Computed values

| compound | space group | system | theory | result | experimental value |
|---|---|---|---|---|---|
| cesium aluminum telluride CsAlTe2 | C2/c, no. 15 | temperature: 300 | Boltzmann equation in r2SCAN | directionally averaged lattice thermal conductivity κL at room temperature from the r2SCAN phonon BTE 0.44 W m⁻¹ K⁻¹; smallest eigenvalue of the κL tensor at room temperature (r2SCAN-BTE) 0.25 W m⁻¹ K⁻¹; ratio of maximum to minimum directional lattice thermal conductivity at room temperature from the Boltzmann transport equation with the r2SCAN functional 2.20; average frequency-normalised phonon broadening at room temperature at the r2SCAN level 3.5 %; r2SCAN coherence fraction κC/(κP + κC) at room temperature 26 % | - |
| cesium tin chloride CsSn2Cl6 | Fm-3m, no. 225 | - | r2SCAN+rVV10 | B0 33 GPa | - |
| PdGe2O6 | P42/mnm | temperature: 300, grain: 20 | Boltzmann equation in r2SCAN | directionally averaged lattice thermal conductivity κL at room temperature from the r2SCAN phonon BTE 39.27 W m⁻¹ K⁻¹; smallest eigenvalue of the κL tensor at room temperature (r2SCAN-BTE) 33.03 W m⁻¹ K⁻¹; ratio of maximum to minimum directional lattice thermal conductivity at room temperature from the Boltzmann transport equation with the r2SCAN functional 1.57; average phonon broadening relative to mode frequency at room temperature from the BTE with the r2SCAN functional 0.71 %; relative coherence contribution to the lattice thermal conductivity at room temperature (BTE, r2SCAN) 1.49 %; r2SCAN orientationally averaged lattice thermal conductivity κ_lat for 20 nm grains at room temperature 10.9 W m⁻¹ K⁻¹ | - |
| V-Mo compound VMo7 | P4/mmm, no. 123 | - | DFT-r2SCAN | net magnetization 0.00 Bohr magnetons per atom | - |
| Li4Cu2Te3 | P-3m1 | - | r2SCAN+D4 | atomic volume 20.8 Å^3/atom | - |
| Be4 Pd2 S1 Se5 | P-4m2, no. 115 | - | DFT-r2SCAN | B0 86 GPa | - |
| aluminum bismuth arsenide Al2BiAs | I-42d, no. 122 | - | DFT-r2SCAN | net magnetization 0.00 Bohr magnetons per atom | - |
| SbOCl | R-3 | - | r2SCAN+rVV10 | net magnetization 0.00 Bohr magnetons per atom | - |
| barium strontium titanium oxide BaSr3Ti4O12 | I4mm, no. 107 | - | an optimally tuned hybrid with spin-orbit coupling | computed E_gap 3.65 eV | Ba0.25Sr0.75TiO3 (alloy, Pm-3m): band gap = 3.4 eV (film, UV-vis spectrophotometry) |
| Gd-Ir-Zn compound Gd2Ir3Zn | R-3m, no. 166 | (01-12) surface | DFT-r2SCAN | E_vac − EF 3.65 eV | - |
| ZnS | P42/mnm | - | DFT-HSE06 | net magnetization 0.00 Bohr magnetons per atom | - |
| Ag1 Al1 Cd1 Te4 Zn1 | I-4, no. 82 | carriers: electrons | PBEsol, with HSE06's band energies | acoustic-mode share of the resistance to electron transport, to the nearest 5 percent 0.00 %; electron density-of-states effective mass (HSE06) 0.13 m_0 | - |
| iridium platinum beryllium silicide Ir2Pt6BeSi3 | P-4m2, no. 115 | (001) surface | DFT-r2SCAN | E_surf 1.99 J m⁻² | - |
| lithium niobium oxide Li7NbO6 | R3, no. 146 | - | DFT-HSE06 | computed E_gap 5.36 eV | - |
| beryllium tungstate | I4_1/amd, no. 141 | - | DFT-HSE06 | computed E_gap 3.66 eV | - |
| NiB12 | R-3m | (02-21) surface, no spin | DFT-r2SCAN | E_vac − EF 4.52 eV | - |
| iron palladium | P4/nmm, no. 129 | (101) surface | DFT-r2SCAN | E_vac − EF 4.36 eV | - |
| Ag1 Nb1 O6 Pb1 Zr1 | R3, no. 146 | - | DD-RSH-CAM with spin-orbit coupling | computed DD-RSH-CAM direct–fundamental gap difference Eg,dir − Eg 0.23 eV | - |
| lanthanum tin oxide La5Sn2O12 | C2/m, no. 12 | - | DFT-r2SCAN | largest site-resolved magnetic moment 0.15 Bohr magnetons; saturation magnetisation μ_0M_s 0.04 T; modulus of the electron spin polarization P(EF) 97 % | - |
| ScCo2In | Fm-3m | (210) surface | DFT-r2SCAN | E_surf 1.81 J m⁻² | - |
| Mg4Al11Ge4BN20 | P1 | (001) surface | DFT-r2SCAN | E_surf 1.91 J m⁻² | - |
| Hf4ZrN6 | Cmcm | - | DFT-r2SCAN | net magnetization 0.00 Bohr magnetons per atom | - |
| chromium rhodium oxide CrRh3O6 | R3, no. 146 | temperature: 300 | Boltzmann equation in the hybrid HSE06 | avg. phonon linewidth/frequency (300 K, BTE, HSE06) 0.40 %; relative coherence contribution to the lattice thermal conductivity at room temperature (BTE, HSE06) 0.00 % | - |
| ordered Hg0.5Cd0.5S2 | P2_1/c, no. 14 | - | r2SCAN+rVV10 | density ρ 5.70 g/cm3; energy relative to competing phases 70 meV per atom; atomization energy per atom 2.67 eV atom⁻¹ | - |